Computed values

formula & space group & system & functional & remark & result & observed \\
\hline
ZrTiSi4 & F222 & - & GGA-PBE & - & average DOS within approximately ±0.2 eV of the Fermi level 0.356 states/eV per atom & - \\
delta-AuSn & - & under 6 GPa pressure & PBE+D3(BJ) & - & volume 22 Å³/atom & AuSn (P63/mmc) at ambient pressure: volume 22.35 Å³/atom (diffraction) \\
Ga2AlP3 & I-4m2, no. 119 & - & GGA-PBEsol & without LO-TO splitting & top zone-centre optical mode 444 cm-1 & - \\
alpha-GeTe & R3m, no. 160 & under 1 GPa pressure & AM05 & - & calculated energy gap 0.4 eV & GeTe (R3m) at ambient pressure: optical gap 0.8 eV (crystalline, approximate absorption edge, probably Burstein-shifted above the true gap) \\
hexagonal CdS & - & - & GGA-PBEsol & without LO-TO splitting & top zone-centre optical mode 298 cm-1 & CdS (F-43m): highest zone-centre phonon 246 cm⁻¹ (film, 4.1 nm, 100 K, in situ resonant Raman) \\
YGaN2 & P-4m2, no. 115 & biaxially strained by -2% in the (001) plane & GGA-PBEsol & - & electron band mass 0.23 m₀ & - \\
LaIn3 & Pm-3m, no. 221 & ε_[110] = +1.5%, uniaxial & LDA & doubtful & average vF 6.110 10⁵ m/s & - \\
InBN2 & P-4m2, no. 115 & - & PET-MAD-S 1.6 (machine-learned potential) & - & c44 89.25 GPa; isotropic Poisson ratio (VRH) 0.302; vL (polycrystal) 7.441 km/s; polycrystalline shear wave velocity 3.960 km/s; elastic Debye temperature θD 612.5 K & - \\
2H-SnS2 & - & under biaxial strain of +1% in the (0001) plane, other dimensions fixed & LDA & without LO-TO splitting & top zone-centre optical mode 330 cm-1 & unstrained SnS2 (P-3m1): highest zone-centre phonon 339 cm⁻¹ (single crystal, room-temperature far-infrared reflectivity) \\
KNO3 & R3m & at 8 GPa & GGA-PBEsol & - & relative volume change -24.08 % & - \\
Ta2Mo2CN & I-4m2, no. 119 & - & GGA-PBEsol & - & density 12.77 g/cm³; mean nearest-neighbour (NN) spacing 2.092 Å; unit-cell edge length a 4.334 Å; cell parameter along the c axis 8.027 Å; average of the 3 shortest interatomic distances from the Ta site 2.143 Å & - \\
ordered ZnS0.5Te0.5 & R3m, no. 160 & - & GGA-PBE & - & calculated smallest valence-to-conduction band gap at the same k-point 0.350 eV & - \\
AgCuAl & F-43m & - & revPBE & - & min. optical phonon freq. at Γ (imag. as negative) 160.1 cm-1 & - \\
SnP3 & R-3m, no. 166 & - & RPBE & - & calculated energy gap 0.0 eV & - \\
TaRuN & P4/nmm & - & GGA-PBEsol & - & average DOS within approximately ±0.2 eV of the Fermi level 0.718 states/eV per atom; Hill-averaged shear modulus GH 165.8 GPa; Young's modulus (Voigt–Reuss–Hill average) 424.4 GPa; c11 554.9 GPa; c12 281.6 GPa; c13 195.4 GPa & - \\
hcp Mg & P63/mmc & +1.5% biaxial strain in the (10-10) plane & PBE+rVV10L & - & volume 23 Å³/atom & unstrained Mg (P63/mmc): volume 23.24 Å³/atom (diffraction) \\